Within HSE, Pt₂Si₂S₃O₃ in Cm is found to have a calculated bandgap of 2.49 eV.
delafossite ScCuO₂ in R3̄m was studied in MACE-MPA-0 (machine-learned potential), where its mean atomic volume equals 13.1 Å3/atom. Experiment gives ScCuO2 (R-3m) a volume of 12.75 Å³/atom (diffraction).
HgZn₃STe₃ in P3m1 (under biaxial strain of +1.6% in the (101̄0) plane) was studied in GGA-PBEsol, where its E(ε) − E(0) equals 3.582 meV per atom and its direction-averaged in-plane stress σip (positive for tension) equals 1.342 GPa.
Within GGA-PBEsol, MgLiCuZn in F4̄3m is found to have a formation enthalpy of -0.04 eV atom⁻¹.
Ti₂Se₃ in R3̄c was studied in GGA-PBEsol, where its lowest zone-center optical phonon frequency (negative if imaginary) equals 85.73 cm^-1.
LuBiO3 in R3c was studied in GGA-PBEsol, where its mean atomic volume equals 14.9 Å3/atom.
Within AM05+U, Cu₂CdSiS₂Te₂ in C2 (uniaxially strained by +2% along [001], zero transverse strain) is found to have a calculated min. direct gap of 0.815 eV.
Within EAM (force field), Pt₇Mg in Fm3̄m (remark: without LO-TO splitting) is found to have a top zone-centre optical mode of 407 cm^-1.
Within PBEsol+DMFT, MoRhPt in I4mm is found to have a maximum PM-phase persistent d-shell moment of 0.143 Bohr magnetons, a max. instantaneous d moment of 1.773 Bohr magnetons and a quasiparticle mass enhancement factor m*/mb of 1.123.
Ca4Co in Pm-3m was studied in r²SCAN, where its lowest zone-center optical phonon frequency (negative if imaginary) equals 73.83 cm^-1.
Rh4As4Se3S in R3 was studied in GGA-PBEsol, where its bulk modulus B0 equals 155 GPa.
BaNbSbO₆ in Cm was studied in optB86b-vdW, where its mean atomic volume equals 15.9 Å3/atom.
WTiS2Se2 in P-6m2 was studied in GFN1-xTB (tight binding), where its lowest zone-center optical phonon frequency (negative if imaginary) equals 15.83 cm^-1.
Within vdW-DF3-opt1, Sr₄TeS₃ in Pm3̄m is found to have a formation enthalpy of -2.17 eV atom⁻¹.
Within r²SCAN+rVV10, CoPtF₆ in R3̄ is found to have a calculated bandgap of 1.70 eV.
Mg₂ZnCd₃Se₂Te₄ in C2 was studied in GGA-PBEsol, where its mean atomic volume equals 30.5 Å3/atom.
Within r²SCAN, BaCa₃S₄ in Cmmm is found to have an a of 8.360 Å, a unit-cell parameter b of 11.79 Å, a c-axis length of 4.160 Å, a D_calc of 3.124 g cm⁻³, an average nearest-neighbor distance ⟨dNN⟩ of 2.893 Å and a minimum first-shell coordination distance d_min of Ba of 3.057 Å.
LaYCu₂O₄ in P3̄m1 was studied in GGA-PBEsol, where its me* equals 0.85 m_0.
Within DFT-LDA, InNiSb in F4̄3m is found to have a DOS near EF (about ±0.4 eV) of 0.426 states/eV per atom.
Ga₇N₃Sb₂As₂ in P1 was studied in PET-OMat-S (machine-learned potential), where its transverse elastic wave velocity in the polycrystal equals 2.814 km/s and its Debye temperature from elastic constants equals 349.1 K.
Within HSE, MgYIr2Ga2 in P-3m1 is found to have a DOS near EF (about ±0.2 eV) of 0.157 states/eV per atom, a modulus of rigidity (Hill average) of 65.81 GPa, an E_VRH of 167.0 GPa, a C11 of 260.7 GPa, a C12 of 112.3 GPa and a C13 of 60.17 GPa.
AlAs (under biaxial strain of -2% in the (111) plane) was studied in r²SCAN+D4, where its calculated min. direct gap equals 2.804 eV. In experiments on unstrained AlAs (zincblende, F-43m), the smallest direct gap is 3.03 eV (300 K, excitonic gap, high impurity content, photoluminescence).
chalcopyrite AgGaTe₂ was studied in AM05 (remark: doubtful: it includes the strain energy of another functional's geometry), where its formation enthalpy equals -0.25 eV atom⁻¹. In the lab, it shows a formation enthalpy of -140.2 kJ/mol, or -0.3633 eV/atom.
Within r²SCAN+D3(BJ)-ATM, InSbS3 in Cmc21 (+1.2% uniaxial strain along [010]) is found to have a calculated min. direct gap of 1.439 eV.
W₂ZnO₄ in Fd3̄m (under biaxial strain of -0.75% in the (111) plane) was studied in r²SCAN, where its a equals 8.520 Å, its D_calc equals 10.68 g cm⁻³, its average nearest-neighbor distance ⟨dNN⟩ equals 1.935 Å, its minimum first-shell coordination distance d_min of W equals 2.117 Å, its longest W bond length in the first coordination shell equals 2.121 Å and its lattice strain perpendicular to the (111) planes equals 1.359 %.
CsClF6 in R-3m (+2% uniaxial strain along [11-20]) was studied in DFT-LDA, where its mean atomic volume equals 15.7 Å3/atom.
Within GGA-PBEsol, tiemannite (HgSe) (under biaxial strain of -2% in the (111) plane) is found to have a lowest zone-center optical phonon frequency (negative if imaginary) of 128.2 cm^-1.
Within LDA (VWN), TaNb₃ in P2/m (constrained to the TaMo₃ lattice) is found to have a DOS near EF (about ±0.2 eV) of 1.333 states/eV per atom.
Cs₃Rb₂AuSb₂ in R3̄m was studied in GGA-PBEsol, where its Debye temperature from elastic constants equals 113.5 K.
AgHg₂GaTe₄ in I4̄2m was studied in HSE, where its mean atomic volume equals 33.1 Å3/atom.
Within PET-OMAD-S (machine-learned potential), NiAl₃ in C2/m (+1% [100] uniaxial strain) (remark: without LO-TO splitting) is found to have a top zone-centre optical mode of 393 cm^-1.
Cu3Au-type PtNi₃ (under biaxial strain of +1% in the (001) plane) was studied in PET-OMat-S (machine-learned potential), where its E(ε) − E(0) equals 1.857 meV per atom and its direction-averaged in-plane stress σip (positive for tension) equals 2.403 GPa.